{"compound": "Sc₄Sb₃Se", "space_group": "#65", "method": "DFT-r2SCAN", "G [GPa]": 45, "elastic modulus [GPa]": 113}
{"compound": "MoBi₂O₆", "space_group": "#64", "method": "DFT-r2SCAN", "volume per atom [Å³/atom]": 13, "lab value": "MoBi2O6 (Pca21): volume = 13.59 Å³/atom (diffraction)"}